Simulation summary

Q: What does r²SCAN give for Si31Bi in #217?
A: The bulk modulus B is 93 GPa.

Task: estimate the r²SCAN+rVV10 result for Heusler Cu2ZrAl in Fm-3m.
Answer: calculated E_gap 0.00 eV

Q: What does r²SCAN give for the (1 1 2) intermetallic ScAu2 surface in #139?
A: The specific surface energy is 1.38 J/m2.

Task: estimate the r²SCAN result for yttrium tantalum oxide (YTa3O9) in #26.
Answer: mass density 7.52 g/cm³, energy above the convex hull of competing phases 22 meV/atom and cohesive energy of the solid 7.38 eV/atom

Q: What does r²SCAN+rVV10 give for HfCu2Zn in Fm-3m?
A: The net magnetic moment μ is 0.00 μ_B/atom.

Task: estimate the r²SCAN+rVV10 result for hexagonal TiB2.
Answer: net magnetic moment μ 0.00 μ_B/atom

Task: estimate the r²SCAN+rVV10 result for the (10-14) surface of Sr2CuO2Br in R-3m.
Answer: specific surface energy 0.63 J/m2

Q: What does r²SCAN+rVV10 give for AlB2-type HfB2 in P6/mmm?
A: The mass density is 11.25 g/cm³, the energy above the convex hull of competing phases is -277 meV/atom, the cohesive energy of the solid is 7.54 eV/atom and the density of states at the Fermi level is 0.09 per eV per atom.
Experiment gives it a density of 11.19 g/cm³ (hexagonal, theoretical density) and a cohesive energy of 7.24 eV per atom (hexagonal, atomization energy from thermochemical data at 298 K).

Q: What does r²SCAN+rVV10 give for AgBa2O2Cl in #166?
A: The mean atomic volume is 25.6 Å³/atom.

Task: estimate the r²SCAN result for intermetallic PtCu26 in #225.
Answer: mass density 9.78 g/cm³, energy above the convex hull of competing phases 2 meV/atom, cohesive energy of the solid 3.98 eV/atom and density of states at the Fermi level 0.33 per eV per atom

Q: What does r²SCAN+rVV10 give for the (1 1 1) intermetallic ZrAu2Zn surface in #225?
A: The specific surface energy is 1.62 J/m2.

Task: estimate the r²SCAN+rVV10 result for D022 Ni3Ta.
Answer: mass density 12.46 g/cm³, energy above the convex hull of competing phases -74 meV/atom, cohesive energy of the solid 6.11 eV/atom and density of states at the Fermi level 0.36 per eV per atom

Task: estimate the r²SCAN result for CdZn3Se4 in P-43m.
Answer: mean atomic volume 24.1 Å³/atom

Q: What does r²SCAN+rVV10 give for the (310) surface of Ti3SnB in Pm-3m?
A: The specific surface energy is 2.40 J/m2.

Task: estimate the r²SCAN result for ZB GaAs.
Answer: mass density 5.28 g/cm³, energy above the convex hull of competing phases -454 meV/atom and cohesive energy of the solid 3.31 eV/atom
As measured, it has a density of 5.317 g/cm³ (zincblende) and a cohesive energy of 151.7 kcal/mol (sphalerite, heat of atomization from formation and evaporation heats).

Task: estimate the HSE06 result for AlSrSiH in #156.
Answer: calculated E_gap 1.12 eV
As measured, it has a band gap of 0.63 eV (powder, optical absorption).